{"compound": "wurtzite indium phosphide(10-10) surface", "system": "d_slab = 7.1 Å", "method": "LDA", "mean NN distance [Å]": 2.468, "z_max − z_min of the slab's atomic positions [Å]": 5.300, "min. internuclear distance [Å]": 2.431}
{"compound": "Ga2BAs3(11-20) surface", "space_group": "P3m1, No. 156", "system": "d_slab = 5.8 Å", "method": "r2SCAN", "VBM depth below vacuum [eV]": 5.2}
{"compound": "NiCuAl4", "space_group": "P3m1", "system": "Si substituting for Al (next to 3 Ni), 1 in 16", "method": "PBEsol", "energy of substitution [eV]": 0.1}
{"compound": "Suzuki-type Li6MgCl8", "space_group": "Fm-3m, No. 225", "system": "neutral Cl vacancy defect (6-fold site), simulation box of 30 atoms", "method": "r2SCAN", "net μ_spin per cell [μB]": 1, "maximum local spin moment [μB]": 0.018}
{"compound": "AsSbI6", "space_group": "R3, No. 146", "system": "nanosheet, 2-layer-thick film", "method": "HSE06@PBE", "calculated band gap [eV]": 2.6}
{"compound": "SnGe(10-10) surface", "space_group": "P-3m1, No. 164", "system": "3.8 Å slab, dangling bonds saturated with H", "method": "PBE", "slab thickness between the outermost non-H nuclei [Å]": 1.270, "minimum pair distance r_min (H atoms omitted) [Å]": 2.544}
{"compound": "ZrTiO4", "space_group": "Pmma", "system": "(100) surface, 5.8 Å film", "method": "r2SCAN", "calculated Eg (direct) [eV]": 3.017, "experiment": "bulk ZrTiO4 (alloy, Pbcn): band gap = 3.65 eV (diffuse reflectance at room temperature)"}
{"compound": "Ca2SnGe(0 1 0) surface", "space_group": "Amm2, No. 38", "system": "d_slab = 4.7 Å", "method": "PBE", "electronic DOS in a window of about ±0.2 eV centered on the Fermi energy [states/eV per atom]": 1.066}
{"compound": "tricobalt boride (Co3B)", "space_group": "Pnma, No. 62", "system": "(0 1 0)-oriented surface, d_slab = 9.8 Å", "method": "PBEsol", "γ_surf [J m⁻²]": 3.3}
{"compound": "indium monotelluride (InTe)", "space_group": "P63/mmc, No. 194", "method": "r2SCAN+D3(BJ)", "V/N [A^3/atom]": 36, "experiment": "InTe (Fm-3m): volume = 29.22 Å³/atom (diffraction)"}
{"compound": "YZnPO(11-20) surface", "space_group": "R-3m, No. 166", "system": "d_slab = 7.7 Å", "method": "MACE-MPA-0 (machine-learned potential)", "γ_surf [J m⁻²]": 0.9}
{"compound": "WMoGe2Si2(0 1 0) surface", "space_group": "Cm, No. 8", "system": "d_slab = 9.8 Å", "method": "r2SCAN", "electronic DOS in a window of about ±0.2 eV centered on the Fermi energy [states/eV per atom]": 0.561}
{"compound": "Cu3Al", "space_group": "Pmmn", "method": "PBEsol", "electronic DOS in a window of about ±0.2 eV centered on the Fermi energy [states/eV per atom]": 0.316}
{"compound": "alpha-molybdenum ditelluride", "system": "nanosheet, 2-layer-thick film", "method": "HSE06@PBE", "calculated band gap [eV]": 1.4, "experiment": "MoTe2 (P63/mmc): optical gap = 1.1 eV (nanostructure, 1 layer, absorption spectrum)"}
{"compound": "Ni3Sn4", "space_group": "C2/m", "system": "(001) surface, 15.0 Å film", "method": "PBE", "remark": "doubtful: it includes the strain energy of another functional's geometry", "γ_surf [J m⁻²]": 1.0}
{"compound": "Si4Ge3C", "space_group": "P-43m, No. 215", "system": "neutral O in an interstitial position, simulation box of 32 atoms", "method": "r2SCAN", "electronic DOS in a window of about ±0.4 eV centered on the Fermi energy [states/eV per atom]": 0.037}
{"compound": "HfGeO4", "space_group": "Cmmm", "method": "PBEsol", "V/N [A^3/atom]": 11, "experiment": "HfGeO4 (I41/a): volume = 10.34 Å³/atom (diffraction)"}
{"compound": "gold (Au)", "method": "r2SCAN", "isotropic Poisson ratio (VRH)": 0.440, "polycrystalline longitudinal sound velocity [km s⁻¹]": 3.095, "S-wave velocity of the polycrystalline material [km s⁻¹]": 1.013, "Debye temperature derived from elastic moduli [K]": 132.0, "experiment": "Poisson's ratio = 0.44 (fcc), longitudinal speed of sound = 3240 m/s (293 K, hard-drawn), transverse speed of sound = 1200 m/s, or 1.2 km/s (293 K, hard drawn), Debye temperature = 175 K (resistivity, electrical conductivity)"}
{"compound": "Ga4SbAs3", "space_group": "P-43m, No. 215", "method": "r2SCAN+D3(BJ)", "remark": "doubtful: it includes the strain energy of another functional's geometry", "excess enthalpy over a mechanical mixture of F-43m GaAs and F-43m GaSb [meV atom⁻¹]": 27.20}
{"compound": "TiSn2Se6", "space_group": "P-3m1, No. 164", "system": "In-for-Sn substitution, substituted fraction x = 1/8", "method": "PBE+D3(BJ)", "lattice parameter along the a axis [Å]": 3.742, "c-axis length [Å]": 17.59, "avg. dopant–NN distance (6 neighbors) [Å]": 2.719, "relative change in mean atomic volume [%]": -1.370}
{"compound": "beta-cobalt aluminide(1 1 0) surface", "system": "d_slab = 6.0 Å", "method": "PBEsol", "electronic DOS in a window of about ±0.2 eV centered on the Fermi energy [states/eV per atom]": 0.892}
{"compound": "AuAsTe2", "space_group": "P3m1, No. 156", "method": "PBEsol", "lattice parameter along the a axis [Å]": 4.678, "c-axis length [Å]": 6.444, "calculated density [g/cm^3]": 7.165, "mean NN distance [Å]": 2.662, "min. internuclear distance [Å]": 2.631}
{"compound": "HfZrSe4", "space_group": "C2/m, No. 12", "system": "nanosheet, thickness 1 layer", "method": "PBE0@PBE", "VBM depth below vacuum [eV]": 6.3}
{"compound": "Pb3C2Ge(11-20) surface", "space_group": "P3m1, No. 156", "system": "d_slab = 5.9 Å", "method": "MACE-MPA-0 (machine-learned potential)", "γ_surf [J m⁻²]": -0.3}